Calculated properties

When tetragonal BaSr4Ca (space group No. 123) is calculated with DFT-r2SCAN, the mean atomic volume is 55.1 Å³/atom.
We ran r2SCAN+D3(BJ) on substitutional Cs on the Ba site in cubic Ba3GeO5 (space group No. 215) (1 in 12) and found that its net spin magnetic moment per cell is 1 Bohr magnetons and its largest single-site spin moment (m_max) is 0.477 Bohr magnetons.
We ran DFT-PBEsol on substitutional Br on the F site (site 2 of 2) in tetragonal Sr2ZnTe2F2 (space group No. 115) (1 in 8) and found that its substitutional energy is 3.82 eV.
We ran DFT-r2SCAN on cubic CrAsSe(001) (space group No. 198) (12.1 Å film) and found that its largest single-site spin moment (m_max) is 3.165 Bohr magnetons.
When monoclinic La2ScAlO6 (space group No. 14) is calculated with DFT-HSE06, the calculated width of the largest electronic gap close to EF is 5.911 eV and the calculated gap between the highest occupied and lowest unoccupied levels is 5.911 eV.
When substitutional W on the Nb site in monoclinic NbB3 (space group No. 15) (25% W) is calculated with DFT-HSE06, the density of states N(E) averaged over approximately EF ± 0.4 eV is 0.212 states/eV per atom.
We ran DFT-r2SCAN on monoclinic V8AlGe2(001) (space group No. 12) (11.2 Å film) (remark: doubtful) and found that its E_surf is 2.21 J m⁻².
When β-manganese monoselenide is calculated with DFT-r2SCAN, the calculated bandgap energy is 0.82 eV. When MnSe (F-43m) is measured, the band gap is 3.4 eV (film).